Formula; Symmetry; Case; Method; Remark; Result; measured
cubic ordered Nb3In0.5Al0.5; Pm-3, No. 200; (210) facet; r2SCAN meta-GGA; -; work function 4.0 eV; -
cubic Rh3LuC; Pm-3m, No. 221; -; r2SCAN meta-GGA; -; magnetic moment 0.0 μB per atom; -
ZnBe2Se3; Cc; In on Zn's site; the study of a defect in HSE06 (with r²SCAN's lattice and size correction); -; "HSE06 donor charge transition level below the conduction band minimum 0.71 eV; acceptor transition level of the defect above the valence band maximum (HSE06) 2.92 eV; deepest defect level from the nearest band edge (HSE06) 0.71 eV"; -
Lu7TiNb8C16; P-1; -; r2SCAN meta-GGA; -; B0 223 GPa; -
monoclinic Ga2Pd13; C2/m, No. 12; -; r2SCAN meta-GGA; -; average volume per atom 15 Å^3/atom; -
hexagonal Cu2Ni3La; P6/mmm, No. 191; -; r2SCAN meta-GGA; -; "modulus of rigidity (G) 55 GPa; Young's modulus of elasticity 145 GPa"; -
orthorhombic Bi2PbBa5; Cmcm, No. 63; -; r2SCAN meta-GGA; -; formation energy per atom -1.0 eV/atom; -
orthorhombic CuY2CsS4; Cmcm, No. 63; neutral Y monovacancy (VY); r2SCAN meta-GGA; unsure; net moment change per monovacancy (ΔM_vac) 0.00 μ_B; -
orthorhombic IrLa2O6; P212121, No. 19; (010) facet; r2SCAN meta-GGA; -; ionization energy 4.5 eV; -
rhombohedral MgCaS2; R-3m, No. 166; -; HSE06 hybrid DFT; -; calculated band gap 3.8 eV; -
orthorhombic MgB; Cmcm, No. 63; (010) facet; r2SCAN meta-GGA; -; γ_surf 0.9 J m⁻²; -
rhombohedral SnInSe; R-3m, No. 166; -; r²SCAN+rVV10; -; "mass per unit volume 5.48 g/cc; decomposition energy (negative if stable) 85 meV per atom; energy of cohesion 3.30 eV/atom; density of states at the Fermi energy 0.07 per eV per atom"; -
Heusler SnPd2Y; -; -; GGA-PBEsol; -; calculated band gap 0.0 eV; band gap = 0 eV (D0_3 (BiF3 type), a metal, no gap)
Ga7AlP8; F-43m; -; r²SCAN+rVV10; -; formation energy per atom -0.5 eV/atom; -
monoclinic thorium tellurite (Th(TeO3)2); P21/c, No. 14; -; r2SCAN meta-GGA; -; "mass per unit volume 6.61 g/cc; decomposition energy (negative if stable) -32 meV per atom; energy of cohesion 5.19 eV/atom"; Th(TeO3)2 (cubic): density = 5.95 g/cm³ (X-ray density, powder X-ray diffraction)
orthorhombic PdHf; Cmcm, No. 63; -; r2SCAN meta-GGA; -; "mass per unit volume 12.80 g/cc; decomposition energy (negative if stable) -8 meV per atom; energy of cohesion 5.92 eV/atom; density of states at the Fermi energy 0.57 per eV per atom"; -
monoclinic GaLa2Ge2; C2/m, No. 12; -; r²SCAN+rVV10; -; B0 68 GPa; -
ZnInGaO4; R3m; -; r²SCAN+rVV10; -; formation energy per atom -1.9 eV/atom; -
orthorhombic Ni3W; Pmmn, No. 59; (001) facet, sites: 2; RPA, on RPBE's structures; -; CO adsorption energy E_ads calculated within the random-phase approximation (RPA) -1.50 eV; -
monoclinic GaZnPS; Cc, No. 9; spin polarisation off; r²SCAN+rVV10; -; formation energy per atom -0.7 eV/atom; -
Sc3AsS2; Immm; -; RPBE; -; nitrogen adsorption energy calculated with the RPBE functional 0.69 eV; -
tetragonal In2SrBa2O6; I4/mmm, No. 139; -; r2SCAN meta-GGA; -; B0 104 GPa; -
orthorhombic GaNi8As2; Immm, No. 71; (121) facet, spin polarisation off; GGA-PBEsol; -; γ_surf 1.8 J m⁻²; -
trigonal WRb2F6; P-3m1, No. 164; -; r²SCAN+U; -; formation energy per atom -3.0 eV/atom; -
cubic Pt6MnSc; Fm-3m, No. 225; (211) facet; r2SCAN meta-GGA; -; γ_surf 2.0 J m⁻²; -
Cu3PS4; Pmn21; -; HSE06 hybrid DFT; -; calculated minimum direct band gap 2.35 eV; -
CaCrO4; I41/amd; -; derived from a search for surface states (r²SCAN); -; surface-to-bulk band gap ratio (semilocal DFT) 92 %; -
orthorhombic Mo8Sc15YO48; Fmm2, No. 42; (010) facet; r2SCAN meta-GGA; -; γ_surf 0.9 J m⁻²; -
dolomite-type MnSnB2O6; -; -; r²SCAN+U; -; magnetic moment 0.0 μB per atom; saturation moment per atom = 0.502 μB (powder, in a saturating field, 1.8 K, saturation magnetization in fields up to 14 T)
triclinic Zr3CuBa2F20; P1, No. 1; -; r2SCAN meta-GGA; -; B0 41 GPa; -
monoclinic Sc2GeO5; C2/c, No. 15; -; HSE06 hybrid DFT; -; "calculated minimum direct band gap 6.11 eV; calculated SOC-corrected band gap 6.11 eV"; -
orthorhombic WLa2N3; Immm, No. 71; -; r2SCAN meta-GGA; -; "mass per unit volume 8.77 g/cc; decomposition energy (negative if stable) 55 meV per atom; energy of cohesion 6.33 eV/atom; density of states at the Fermi energy 0.38 per eV per atom"; -